At the PBEsol level, In2Ga3P4Sb (space group #8) (lattice parameters set to In2Al3P4Sb values) shows a hole mass (harmonic mean over directions) of 0.117 m_e. At the AK13 level, LiFeS2 (space group I-42d) shows a hole mass (harmonic mean over directions) of 1.570 m_e and a largest spin moment on one atom of 3.619 μB. At the PBEsol level, iron disilicide (space group #64) (external pressure of 6 GPa) (remark: doubtful) shows a hole mass (harmonic mean over directions) of 0.261 m_e. As measured, FeSi2 (Cmce) at ambient pressure has a hole mass of 0.9 m_e (multi-band fit to Udono's measured conductivity). According to r²SCAN, wurtzite GaAs (space group P63mc) (-1.5% biaxial strain in the (11-20) plane) has a hole mass (harmonic mean over directions) of 0.158 m_e, an energy relative to the unstrained cell of 5.464 meV/atom and a mean in-plane stress, positive in tension of -2.499 GPa. In the lab, unstrained GaAs (zincblende, F-43m) shows a hole mass of 0.45 m_e. At the LDA level, GeCl3F3Si (space group #12) (remark: doubtful) shows a hole mass (harmonic mean over directions) of 1.849 m_e. According to PBEsol, Na3Mn2BiO6 (space group #5) (remark: doubtful) has a hole mass (harmonic mean over directions) of 1.834 m_e. According to PBEsol, SnHg2ZnTe4 (space group #160) (remark: doubtful: the gap is so narrow that the bands may be inverted) has a hole mass (harmonic mean over directions) of 0.378 m_e. According to r²SCAN-L, Cu2HgSiSSe3 (space group #8) (remark: doubtful: the gap is so narrow that the bands may be inverted) has a hole mass (harmonic mean over directions) of 0.251 m_e.